Within optB88-vdW, NaCl-type CsF is found to have an average volume per atom of 26.9 Å³/atom. Measurements on CsF (Fm-3m) find a volume of 27.11 Å³/atom (diffraction).
VNdO4 [I41/amd] was studied in PBEsol, where its frequency of the highest optical mode at Γ with LO–TO splitting equals 940 cm-1.
cubic double perovskite WMgBa2O6 was studied in PBE+D3 (remark: the highest polar mode's), where its zone-center transverse-optic mode frequency ωTO equals 586 cm-1.
chalcopyrite MnGeP2 was studied in vdW-DF-cx, where its spin contribution to the Mn magnetic moment equals 3.31 μ_B.
CuCsS6 [P-1] was studied in r²SCAN+rVV10, where its lattice parameter a equals 7.083 angstrom, its b-axis lattice constant equals 10.639 angstrom, its c-axis lattice parameter equals 11.128 angstrom, its unit-cell parameter α equals 74.41 °, its unit-cell angle β equals 86.07 ° and its γ equals 78.48 °.
Within RPBE, C15 Cr2Zr is found to have an elastic stiffness constant C33 of 239 GPa, an elastic stiffness constant C44 of 59.2 GPa and an elastic stiffness constant C66 of 59.2 GPa.
Mg2Si [Fm-3m] was studied in PBEsol, where its calculated smallest valence-to-conduction band separation at the same k-point equals 1.88 eV. In experiments on it, the smallest direct gap is 2.1 eV (fluorite, Γ15 to Γ1 transition, from optical spectra).
Within HSEsol, alpha-Cs3Sb2Cl9 [P321] is found to have an average volume per atom of 33.0 Å³/atom. In experiments on Cs3Sb2Cl9 (P321), the volume is 33.68 Å³/atom (diffraction).
Within BEEF-vdW, CuBaSF [P4/nmm] is found to have a ΔHf of -2.13 eV per atom.
KPb2Cl5 [P21/c] was studied in vdW-DF3-opt2 (remark: it relaxed far from the starting structure), where its bulk modulus equals 28 GPa.
Within PBEsol, Ba2ZnV2O8 [P21/c] is found to have a calculated bandgap of 3.51 eV.
Within BEEF-vdW, with its ensemble's spread, ottemannite Sn2S3 is found to have a ΔHf of -0.44 eV per atom. In experiments on it, the formation enthalpy is -254 kJ/mol (at 298 K, by Knudsen effusion).
Within revPBE+D3, β-Ga2O3 [C2/m] is found to have a static dielectric constant κ of 12.0. In experiments on it, the static permittivity is 10 (approximate).
Within HSEsol, Ba2BiInS5 [Cmc21] is found to have a lattice parameter a of 4.132 angstrom, a b-axis lattice constant of 18.226 angstrom and a c-axis lattice parameter of 12.705 angstrom. Experimentally, it has a = 4.253, b = 18.252, c = 12.685 Å (293 K, diffraction, on the paper's own axes).
NdTe2 [P4/nmm] was studied in RPBE, where its lattice parameter a equals 4.564 angstrom and its c-axis lattice parameter equals 9.246 angstrom. Experimentally, NdTe2 (P4/nmm) has a = 4.413, c = 9.026 Å (diffraction).
Within PBEsol, InCsTe2 [C2/c] is found to have an average volume per atom of 42.3 Å³/atom. Experiment gives it a volume of 42.56 Å³/atom (293 K, diffraction).
hexagonal NbSi2 was studied in LDA, where its ΔHf equals -0.64 eV per atom. As measured, it has a formation enthalpy of -32.1 kcal/mol (298 K).
Within vdW-DF3-opt2, CuHg(SeO3)2 [P21/c] is found to have a lattice parameter a of 7.632 angstrom, a b-axis lattice constant of 10.438 angstrom, a c-axis lattice parameter of 7.390 angstrom and a unit-cell angle β of 94.32 °.
Within PBE, CsCl-type TlBr [Pm-3m] is found to have a frequency of the highest optical mode at Γ with LO–TO splitting of 99.3 cm-1 and a LO phonon frequency at Γ of 99.3 cm-1. Experimentally, it has a zone-centre LO phonon of 101 cm⁻¹ (infrared reflectivity oscillator fit).
Within HSE06+D3, MgO [Fm-3m] (remark: of the electrons alone, at long wavelengths) is found to have a refractive index (RI) of 1.72 and a birefringence δ of 0.000. Measurements on it find a refractive index of 1.736 (fcc, at 589 nm).
Within HSE06+D3, Cu3Ba2O4Cl2 [I4/mmm] is found to have a calculated smallest valence-to-conduction band separation at the same k-point of 3.27 eV.
Within HSE06 with spin-orbit coupling, wurtzite-derived Zn2PN3 (with r2SCAN cell and atomic positions) is found to have a calculated smallest valence-to-conduction band separation at the same k-point of 4.97 eV.
C14 ScFe2 [P63/mmc] was studied in r²SCAN0, where its ΔHf equals -0.08 eV per atom.
δ-Y2S3 was studied in MS2, where its average volume per atom equals 23.8 Å³/atom. Experiment gives it a volume of 23.57 Å³/atom (293 K, diffraction).